r²SCAN+U predicts that Co₂CsO₄ [I-4] has a D_calc of 3.87 g cm⁻³ and an E_hull (compound itself excluded from the hull) of 136 meV per atom. DFT (r2SCAN) gives O₆Pa₂V [C2/c] a largest atomic magnetic moment of 1.84 Bohr magnetons, a magnetisation μ0M of 0.31 T and an energy by which FM order is favored over the best competing order of 4 meV per magnetic atom. DFT (r2SCAN) predicts that Fe2RhSi [P4/nmm] has a largest atomic magnetic moment of 2.95 Bohr magnetons, a magnetisation μ0M of 1.25 T, an absolute value of the spin polarization at EF of 43 % and an energy by which FM order is favored over the best competing order of 55.5 meV per magnetic atom. DFT (r2SCAN) gives GeIr [Pnma] a modulus of elasticity in shear of 68.2 GPa and a Young's modulus (Y) of 182 GPa. r²SCAN+D4 gives C₄Cl₆N₂ [C2/m] a D_calc of 1.59 g cm⁻³. r²SCAN+rVV10 gives BaCoCuO₅Y [P4/mmm] a cell volume per atom of 12.3 A^3/atom. DFT (r2SCAN) gives NiZrF6 [R-3] a largest atomic magnetic moment of 1.74 Bohr magnetons, a magnetisation μ0M of 0.00 T and an energy by which FM order is favored over the best competing order of -2 meV per magnetic atom. r²SCAN+U gives CeO₆U₂ [C2/c] a magnetic moment of 0.44 μ_B/atom. DFT (r2SCAN) gives LaScSe₃ [Cmcm] an E_f of -2.17 eV per atom. DFT (r2SCAN) predicts that N₃OU₅ [P3m1] has a largest atomic magnetic moment of 1.80 Bohr magnetons, a magnetisation μ0M of 0.22 T, an absolute value of the spin polarization at EF of 4 % and an energy by which FM order is favored over the best competing order of -8.2 meV per magnetic atom. DFT (r2SCAN) predicts that AgBa₂GaO₄ [P4/mmm] has a cell volume per atom of 16.4 A^3/atom. DFT (r2SCAN) gives LaCrC2 [P4/nmm] a calculated E_gap of 0.00 eV. DFT (r2SCAN) predicts that CuPd₂Zn [Fm-3m] (spin polarization neglected) has a modulus of elasticity in shear of 62 GPa and a Young's modulus (Y) of 165 GPa. r²SCAN+D4 predicts that Zn2P2S6 [C2/m] has a D_calc of 3.22 g cm⁻³ and an E_hull (compound itself excluded from the hull) of 0 meV per atom. In the lab, Zn2P2S6 (C2/m) shows a density of 3.207 g/cm³ (monoclinic, calculated from X-ray cell). r²SCAN+rVV10 gives holmium oxybromide (HoOBr) [P4/nmm] an E_f of -3.32 eV per atom. r²SCAN+rVV10 gives BaCu4S3 [Cmcm] a calculated E_gap of 0.12 eV. r²SCAN+U predicts that wolframite-type NiMoO4 [P2/c] has a stabilisation energy of the lowest-energy order found (collinear or non-collinear) with respect to the candidate's own magnetic order of 0.0 meV per magnetic atom, a stabilisation energy of non-collinear magnetic order at fixed crystal structure of 0.0 meV per magnetic atom, a noncollinear stabilization energy relative to the most stable collinear configuration of 0.0 meV per magnetic atom, an energy gain of noncoplanar order over the lowest coplanar or collinear state of 0.0 meV per magnetic atom, a stabilization energy of the lowest collinear or noncollinear state relative to the ferromagnet of 10 meV per magnetic atom and a magnetisation with non-collinear order allowed of 0.00 T. DFT (PBEsol) gives Sc3Ti2Sb3 [P63/mcm] a cell volume per atom of 20.3 A^3/atom. DFT (r2SCAN) gives B5SeS4 [C2/m] a r2SCAN-calculated ε_inf of 5.33. DFT (PBE) predicts that cadmium telluride (CdTe) has a D_calc of 5.50 g cm⁻³, an E_hull (compound itself excluded from the hull) of -304 meV per atom and a cohesive energy of 2.04 eV per atom. Experiment gives it a density of 5.85 g/cm³ (300 K) and a cohesive energy of 2.08 eV per atom (zincblende). hybrid DFT (HSE06) gives calcium silicon nitride (CaSiN₂) [P2₁2₁2₁] a calculated E_gap of 4.64 eV. Measurements on CaSiN2 (Pbca) find an optical gap of 4.5 eV (at an unstated temperature, by diffuse reflectance). r²SCAN+rVV10 gives AcS₃Sc [Pnma] an average voltage vs. Li down to 0.05 V of 0.37 V, a capacity for lithium uptake on discharge to 0.05 V of 291 mAh/g and a relative volume change upon reaction with lithium down to 0.05 V of 45 %. DFT (PBE) predicts that lithium orthoantimonate (Li₃SbO₄) [P2/c] has a calculated direct band gap of 3.14 eV. DFT (r2SCAN) predicts that N₂Pa [P2₁/c] has a cell volume per atom of 13.5 A^3/atom.